Computed values

## NaCuAs in P63/mmc
GGA-PBE results
B_0: 41 GPa

## ZrC (zirconium carbide) in Fm-3m, lattice parameters set to TiC values
SevenNet-l3i5 (machine-learned potential) results
B_0: 582 GPa
measured: unstrained ZrC (NaCl type (B1), Fm-3m): bulk modulus 214.2 GPa (298 K, sample density 6.118 g/cm3)

## Hf3Si3N8 in R-3m
PET-MAD-S 1.6 (machine-learned potential) results
B_0: 254 GPa

## MnFeCo3Ni3 in R-3m
MACE-MPA-0 (machine-learned potential) results
B_0: 186 GPa

## Y2ScInN4 (yttrium scandium indium nitride) in R3m
PET-OMAD-S (machine-learned potential) results
B_0: 174 GPa

## YVB4 (yttrium vanadium boride) in Pmmm
PET-OMAD-S (machine-learned potential) results
B_0: 193 GPa

## ZrMoN2 (zirconium molybdenum nitride) in P-6m2
PET-OMat-S (machine-learned potential) results
B_0: 265 GPa

## Ga2AsSb in P-4m2, on the lattice of In2AsSb
GGA-PBEsol results
B_0: 19 GPa

## Mg2Cd2Se3Te in P3m1
r²SCAN results
B_0: 47 GPa

## Ta in Im-3m
r²SCAN results
B_0: 203 GPa
measured: bulk modulus 196.3 GPa (bcc, polycrystal, 298 K)

## Zn2HgSeTe2 in I-4m2
Stillinger-Weber (force field) results
B_0: 56 GPa

## EuPtAlGe2 (europium platinum aluminum germanide) in Imm2
MACE-MPA-0 (machine-learned potential) results
B_0: 84 GPa

## Ba4GeBr4 in P-43m
GGA-PBEsol results
B_0: 22 GPa

## BaSrTi2O6 in Fm-3m
SevenNet-0 (machine-learned potential) results
B_0: 163 GPa

## intermetallic TiMoRu2 in P4/mmm
GGA-PBEsol results
B_0: 267 GPa

## 2H-InCuO2 in P63/mmc
r²SCAN results
B_0: 141 GPa

## TiSiO4 in P-421m
SevenNet-0 (machine-learned potential) results
B_0: 244 GPa

## hexagonal CdS
SevenNet-0+D3(BJ) (machine-learned potential) results
B_0: 59 GPa
measured: bulk modulus 59 GPa (hexagonal, 293 K, polycrystal average from single-crystal data)

## orthorhombic InS in Pnnm
GGA-PBEsol results
B_0: 33 GPa

## Li2AgGe (lithium silver germanide) in Fm-3m
PET-OMAD-S (machine-learned potential) results
B_0: 52 GPa

## zinc-blende SiSn
r²SCAN results
B_0: 64 GPa

## Ti in P6/mmm
EAM (force field) results
B_0: 107 GPa
measured: bulk modulus 107 GPa (equation of state from high pressure-temperature diffraction)

## CaHfPd4P4 in C2/m
MACE-MPA-0 (machine-learned potential) results
B_0: 106 GPa

## bcc Sb
PET-MAD-S 1.6 (machine-learned potential) results
B_0: 57 GPa
measured: Sb (trigonal, R-3m): bulk modulus 38.7 GPa (single crystal, 298 K, Reuss value from single-crystal elastic constants)

## intermetallic CeNi4Sn in Cmmm
MACE-MPA-0 (machine-learned potential) results
B_0: 127 GPa

## Cd10SSe9 in Cm
Stillinger-Weber (force field) results
B_0: 54 GPa

## hexagonal WC in P-6m2
GGA-PBEsol results
B_0: 413 GPa
measured: bulk modulus 384 GPa (WC-type (Bh), given as compressive modulus)

## CsCl-type CsBr in Pm-3m
SevenNet-0 (machine-learned potential) results
B_0: 12 GPa
measured: bulk modulus 15.8 GPa (295 K, average of room-temperature measurements in Landolt-Börnstein)

## Ga2MgGeN4 in Pmm2
PBEsol+D3 results
B_0: 160 GPa

## In3Ga2AlP6 in Cm
PET-OMAD-S (machine-learned potential) results
B_0: 71 GPa

## intermetallic Mn2FeCoNi12 in Pmmm
PET-OMat-S (machine-learned potential) results
B_0: 175 GPa

## WSnO4 (tungsten tin oxide) in P4/mmm
MACE-MPA-0 (machine-learned potential) results
B_0: 265 GPa
measured: WSnO4 (Pnna): bulk modulus 73.6 GPa (synchrotron powder XRD in a diamond-anvil cell)